{"formula": "monoclinic AgCdGaSe₃", "sg": "Cc", "xc": "r2SCAN", "cell volume per atom [A^3/atom]": 26.2}
{"formula": "ZrNi2Te3", "sg": "P21/m", "xc": "BEEF-vdW", "cell volume per atom [A^3/atom]": 25.2}
{"formula": "orthorhombic Ca₂SnO₄ (dicalcium stannate)", "sg": "Pbam", "xc": "HSE06", "cell volume per atom [A^3/atom]": 13.0, "measured": "volume = 13.02 Å³/atom (diffraction)"}
{"formula": "monoclinic ordered Hf₀.₅Zr₀.₅IrNi", "sg": "Pm", "xc": "PBEsol", "cell volume per atom [A^3/atom]": 15.5}
{"formula": "TmNiSb", "sg": "F-43m", "xc": "r2SCAN", "cell volume per atom [A^3/atom]": 20.8, "measured": "volume = 20.26 Å³/atom (diffraction)"}
{"formula": "monoclinic La₃PSe₂", "sg": "C2/m", "xc": "PBEsol", "cell volume per atom [A^3/atom]": 27.1}
{"formula": "AcZn2VN4", "sg": "I-42m", "xc": "HSE06", "cell volume per atom [A^3/atom]": 13.2}
{"formula": "Pb3ZnSTeSe2", "sg": "Amm2", "xc": "HSE06", "remark": "doubtful: it relaxed to a cell whose proportions differ from the given one's by over 8%", "cell volume per atom [A^3/atom]": 30.2}
{"formula": "tetragonal Ag₂As₂CuFeO₈", "sg": "P4̄", "xc": "r2SCAN", "cell volume per atom [A^3/atom]": 14.0}
{"formula": "monoclinic Ba₂BiLi₈Sb₃", "sg": "Pm", "xc": "PET-OMAD-S+D3(BJ) (machine-learned potential)", "cell volume per atom [A^3/atom]": 22.6}
{"formula": "tetragonal LaPo₂Y", "sg": "P4/mmm", "xc": "PBEsol", "cell volume per atom [A^3/atom]": 32.9}
{"formula": "monoclinic ordered SnS₀.₂Se₀.₈", "sg": "C2/m", "xc": "PBEsol", "cell volume per atom [A^3/atom]": 25.8}
{"formula": "orthorhombic CNbV", "sg": "Pnma", "xc": "SevenNet-l3i5 (machine-learned potential)", "cell volume per atom [A^3/atom]": 12.6}
{"formula": "tetragonal Al₂S₃ (dialuminum trisulfide)", "sg": "I4₁md", "xc": "vdW-DF2", "cell volume per atom [A^3/atom]": 25.3}
{"formula": "rhombohedral ordered PbS₀.₅Se₀.₂₅Te₀.₂₅", "sg": "R3̄m", "xc": "r²SCAN+rVV10", "cell volume per atom [A^3/atom]": 28.7}
{"formula": "rhombohedral ordered Mg₀.₅Hg₀.₅O", "sg": "R3̄m", "xc": "MACE-MPA-0+D3(BJ) (machine-learned potential)", "cell volume per atom [A^3/atom]": 13.5}